Computed values

Formula  Space group  System  Functional  Remark  Result  lab value
TiVGe  I4/mmm  -  DFT (r2SCAN)  -  cell volume per atom 15.0 Å³/atom  -
SnGe6Si  Cm  neutral missing Si atom, 32-atom cell  GFN1-xTB (tight binding)  -  calculated E_LUMO − E_HOMO 0.000 eV  -
NbTeBr3  P2/c  neutral missing Nb atom, 40-atom cell, from the pure elements  r2SCAN+D3(BJ)  -  formation enthalpy 3.91 eV  -
RuCo2Ni3Al6  Pmm2  -  hybrid DFT (HSE06)  -  electronic DOS in a window of about ±0.4 eV centered on the Fermi energy 0.243 states/eV per atom; spin polarization near E_F 11.18 %; largest local magnetic moment (spin contribution) 1.309 μ_B  -
TaIr2  Cmmm  (010) facet, 6.0 Å film  DFT (PBEsol)  -  electron work function 5.05 eV  -
Sn2Si5  C2/m  B incorporated on the Si sublattice (site 2 of 5), 1 in 30  DFT (r2SCAN)  -  cell length a 6.996 Å; b-axis lattice constant 4.040 Å; c 23.43 Å; mean distance between the dopant and its 4 nearest neighbours 2.214 Å; relative change in volume per atom -2.047 %  -
Hf5ZrC4N2  P3m1  -  hybrid DFT (HSE06)  -  electronic DOS in a window of about ±0.4 eV centered on the Fermi energy 0.136 states/eV per atom  -
Sc4AgZn5  P4/mmm  -  DFT (PBEsol)  -  elastic tensor component C33 126.0 GPa; elastic tensor component C44 69.92 GPa; Voigt-Reuss-Hill Poisson ratio ν_VRH 0.274; longitudinal wave velocity of the polycrystalline aggregate 5.052 km s⁻¹; isotropic aggregate V_S 2.819 km s⁻¹; Debye temperature Θ_D from the average sound velocity 360.9 K  -
Hf3ZrS7Se  Pm  Pt substituting for Hf (site 2 of 3), 1 in 6  rVV10  -  substitution energy E_sub 4.59 eV  -
Hf3Cr3AsP2  P-62m  -  DFT (r2SCAN)  -  cell volume per atom 14.6 Å³/atom  -
Gd2CoAl4Ge2  I4/mmm  (100) surface, 4.1 Å film  DFT (r2SCAN)  -  electron work function 3.62 eV  -
CrNi5  P4/mmm  (101) surface, 9.5 Å film  DFT (PBEsol)  doubtful  spin polarization near E_F -48.55 %  -
MgLaZnIn2  I-4m2  -  DFT (r2SCAN)  -  E_f -0.44 eV per atom  -
chalcopyrite AgGaS2  -  Ru incorporated on the Ga sublattice, 1 in 10  GW (G0W0@r2SCAN)  doubtful  calculated largest E_g near the Fermi energy 0.547 eV; calculated E_LUMO − E_HOMO 0.547 eV  undoped AgGaS2 (I-42d): band gap 2.73 eV
SrMgGaGe2  I-4m2  (100) facet, 6.5 Å film  hybrid DFT (HSE06)  doubtful: it includes the strain energy of another functional's geometry  surface energy per unit area 0.78 J m⁻²  -
Hf2TaSe6  R-3  sheet, 1 layer  r2SCAN+rVV10  -  cleavage energy E_cl 0.34 J m⁻²  -
Sr2Bi2O2Se3  C2/m  S substituting for Se (10-fold site), 1 in 9  PBEsol+D3  doubtful: it includes the strain energy of another functional's geometry  substitution energy E_sub -0.31 eV  -
NaCdP  F-43m  -  DFT-LDA  -  cell volume per atom 20.4 Å³/atom  -
SrSn4  Cmcm  -  DFT (PBEsol)  doubtful: it relaxed to a cell whose proportions differ from the given one's by over 8%  E_f -0.39 eV per atom  -
YCuW2O8  P2/c  Ti substituting for Y, 1 in 4  HISS  -  calculated largest E_g near the Fermi energy 2.931 eV; calculated E_LUMO − E_HOMO 2.931 eV; net μ_spin per cell 1 μ_B; largest local magnetic moment (spin contribution) 0.789 μ_B  -
LaCmCl6  P-6  -  PBEsol+SOC  -  magnetic moment per atom 0.83 μB per atom  -
TiIrPt  P6_3/mmc  (11-20) facet, 8.7 Å film  optB88-vdW  -  electronic DOS in a window of about ±0.2 eV centered on the Fermi energy 0.697 states/eV per atom  -
Ti2Ta2Zn  Fmmm  -  SOGGA  -  electronic DOS in a window of about ±0.2 eV centered on the Fermi energy 1.289 states/eV per atom  -
Pt2Pd2Sn  -  thin film exposing the (100) face, about 9 Å thick ({100} on the underlying tetragonal axes)  PBEsol+DMFT  -  long-time d-shell moment in the paramagnet (maximum over sites) 0.042 μ_B; instantaneous d-shell moment (maximum over sites) 0.727 μ_B; quasi-particle mass in units of the bare band mass 1.032  -
Zr4Ni7PdSb4  Pm  middle pair  HSE12s  doubtful: it includes the strain energy of another functional's geometry  pair binding energy (negative = bound) -0.038 eV  -
full-Heusler Co2FeAl  -  Zn incorporated on the Fe sublattice, 1 in 8  PBEsol+DMFT  -  long-time d-shell moment in the paramagnet (maximum over sites) 2.569 μ_B; instantaneous d-shell moment (maximum over sites) 2.782 μ_B  -
Y2S2Se  Immm  As incorporated on the S sublattice, 1 in 14  AM05  -  net μ_spin per cell 0.998 μ_B; largest local magnetic moment (spin contribution) 0.288 μ_B  -
Rb2SnTe5  Fmmm  As incorporated on the Te sublattice (6-fold site), 1 in 20  HSE12  -  calculated largest E_g near the Fermi energy 0.957 eV; calculated E_LUMO − E_HOMO 0.957 eV; net μ_spin per cell 1 μ_B; largest local magnetic moment (spin contribution) 0.312 μ_B  -
Sc3Ag3InSe8  R-3m  neutral In-on-Sc antisite, 30-atom cell, from the pure elements  SCAN+rVV10  doubtful: it includes the strain energy of another functional's geometry  formation enthalpy 3.22 eV  -
Mo4S2SeTe5  P3m1  neutral missing Mo atom (site 1 of 4), 36-atom cell, from the pure elements  DFT-LDA  doubtful: it includes the strain energy of another functional's geometry  formation enthalpy 3.51 eV  -
PtPd2Te3Se3  R3  -  rVV10  -  cell volume per atom 23.6 Å³/atom  -
Ta5Mo  Cmmm  (010) surface, 13.8 Å film  hybrid DFT (HSE06)  -  electronic DOS in a window of about ±0.2 eV centered on the Fermi energy 1.004 states/eV per atom  -